First-principles data

Task: estimate the r2SCAN meta-GGA result for NiCu2Zn (P4/mmm, #123) (biaxially strained by -1% in the (001) plane).
Answer: volume 11.4 Å³ per atom
In the lab, unstrained NiCu2Zn (P4/mmm) shows a volume of 12.01 Å³/atom (diffraction).

Q: What does PBE+U give for Cs2CoC2O6 (Fdd2)?
A: The volume is 18.9 Å³ per atom.

Q: What does revTPSS give for ZrNbRu2Si2 (Pm, #6) (P = 4 GPa)?
A: The density of states within about 0.4 eV of the Fermi level is 0.603 states/eV per atom.

Task: estimate the PBE+D3(BJ) result for Ga2PSb (P3m1).
Answer: formation energy -0.17 eV per atom